ordered Sn<sub>0.875</sub>Si<sub>0.125</sub> [R3m, No. 160] by DFT (LDA) -> mean density of states in a window of roughly ±0.2 eV centred on E<sub>F</sub> 0.042 states/eV per atom
ZrNbV4 [F-43m] by DFT-PBEsol (remark: without LO-TO splitting) -> top zone-centre optical mode 310 1/cm
W-Al compound WAl<sub>5</sub> [R-3c, No. 167] by DFT-PBEsol -> electron-phonon resistivity at 300 K 18.4 μΩ cm
Sc-Ta-Ag compound ScTa<sub>3</sub>Ag<sub>4</sub> [I4mm, No. 107] by rev-vdW-DF2 (remark: doubtful: it includes the strain energy of another functional's geometry) -> formation energy per atom 0.16 eV atom⁻¹
rubidium calcium thorium oxide (Rb<sub>2</sub>CaThO<sub>4</sub>) [P2/m, No. 10], (010) biaxial strain, ε = +2.4% by DFT-r2SCAN -> lattice parameter a 6.322 angstrom, lattice parameter b 3.621 angstrom, length of lattice vector c 7.011 angstrom, ρ<sub>calc</sub> 5.504 g/cm^3, ⟨d<sub>NN</sub>⟩ 2.509 angstrom, min. Th–1NN distance 2.300 angstrom
Zr-Sc compound ZrSc [Pmma, No. 51], superlattice with 3/3 periodicity by DFT-PBEsol -> mean density of states in a window of roughly ±0.4 eV centred on E<sub>F</sub> 1.314 states/eV per atom
KAg3ZrSe4 [P-43m] by DFT-HSE06 -> formation energy per atom -0.89 eV atom⁻¹
SnGeO4 [Cmmm] by DFT-r2SCAN -> V/N 10.7 Å^3/atom
lanthanum nickel indium boride (LaNi<sub>2</sub>In<sub>2</sub>B) [P4/mmm, No. 123] by DFT-r2SCAN (remark: without LO-TO splitting) -> top zone-centre optical mode 367 1/cm
MgCl2 [I-42d] by DFT-PBEsol -> static dielectric constant κ 4.0
SnGe2 [I41/amd] by DFT-PBEsol -> mean density of states in a window of roughly ±0.2 eV centred on E<sub>F</sub> 0.085 states/eV per atom
Sr-Ag-Al-Sn compound Sr<sub>6</sub>Ag<sub>3</sub>Al<sub>2</sub>Sn [C2, No. 5] by DFT-HSE06 (remark: doubtful: it relaxed to a cell whose proportions differ from the given one's by over 8%) -> mean density of states in a window of roughly ±0.4 eV centred on E<sub>F</sub> 0.556 states/eV per atom, isotropic shear modulus μ (Hill approximation) 12.55 GPa, E<sub>VRH</sub> 32.48 GPa, max. Γ phonon freq. (computed cell) 215.8 1/cm, polycrystalline Poisson's ratio ν (Hill average) 0.294, polycrystalline longitudinal elastic wave velocity v<sub>l</sub> 3.197 km s⁻¹
magnesium germanium nitride [R-3m, No. 166] by vdW-DF2 -> calculated energy band gap 0.39 eV [observed: MgGeN2 (Pna21): band gap = 4.28 eV (film, optical transmittance)]
LiBa<sub>2</sub>O<sub>2</sub>Br [R-3m, No. 166] by DFT-PBEsol -> formation energy per atom -2.35 eV atom⁻¹
α-zinc diphosphide [P4<sub>3</sub>2<sub>1</sub>2, No. 96], +3% biaxial strain parallel to (001), zero out-of-plane strain by DFT-PBEsol -> lowest zone-center optical phonon frequency (negative if imaginary) 57.45 1/cm, mean electronic dielectric constant ε<sub>∞</sub> 10.28, long-wavelength refractive index n<sub>∞</sub> averaged over polarisation directions 3.206 [observed: unstrained ZnP2 (P41212): refractive index = 3.28 (single crystal, at 632.8 nm, in the basal plane, 293 K)]
Ag<sub>2</sub>BaSiTe<sub>3</sub>Se [Cm, No. 8] by DFT-r2SCAN (remark: doubtful) -> average electron effective mass 0.43 m_e